Task: estimate the r2SCAN meta-GGA result for rhombohedral Cr₃Mg₂LuS₈ (R-3m, rhombohedral).
Answer: mean atomic volume 20 Å^3/atom

Task: estimate the r2SCAN meta-GGA result for Ca2Ga3Si (Pmm2).
Answer: mean atomic volume 22 Å^3/atom

Q: What does r2SCAN+rVV10 give for tetragonal PbBa₄Se₅ (I4, tetragonal)?
A: The mean atomic volume is 35 Å^3/atom.

Q: What does r2SCAN meta-GGA give for tetragonal Mo₃W₂Ta (P4/mmm, tetragonal)?
A: The mean atomic volume is 16 Å^3/atom.

Task: estimate the r2SCAN meta-GGA result for D03 Fe₃Si.
Answer: mean atomic volume 11 Å^3/atom
Experimentally, Fe3Si (Fm-3m) has a volume of 11.34 Å³/atom (diffraction).

Task: estimate the r2SCAN meta-GGA result for cubic Al₄NbHf (F-43m, cubic).
Answer: mean atomic volume 16 Å^3/atom

Q: What does r2SCAN+U give for Ra2La2MnW2O12 (R-3m)?
A: The mean atomic volume is 14 Å^3/atom.

Task: estimate the r2SCAN meta-GGA result for orthorhombic GaNi₂Dy₆ (Immm, orthorhombic).
Answer: mean atomic volume 24 Å^3/atom

Task: estimate the r2SCAN meta-GGA result for CaY2AlO (P4/mmm).
Answer: mean atomic volume 21 Å^3/atom

Task: estimate the r2SCAN+rVV10 result for monoclinic SrTlO₂Br (P2₁/m, monoclinic).
Answer: mean atomic volume 24 Å^3/atom

Task: estimate the r2SCAN meta-GGA result for tetragonal PdIr₄La₂As₃ (P-4m2, tetragonal).
Answer: mean atomic volume 19 Å^3/atom

Q: What does r2SCAN+rVV10 give for tetragonal EuLiBr₄ (I4₁/a, tetragonal)?
A: The mean atomic volume is 28 Å^3/atom.

Q: What does r2SCAN meta-GGA give for Ni6Zn5Si (Immm)?
A: The mean atomic volume is 11 Å^3/atom.

Task: estimate the r2SCAN meta-GGA result for orthorhombic Fe₂ZrBC (Cmcm, orthorhombic).
Answer: mean atomic volume 11 Å^3/atom

Task: estimate the r2SCAN meta-GGA result for tetragonal Al₂Cu₄Ba (I4/mcm, tetragonal).
Answer: mean atomic volume 17 Å^3/atom

Task: estimate the r2SCAN meta-GGA result for aramayoite (BiAg₃Sb₂S₆).
Answer: mean atomic volume 23 Å^3/atom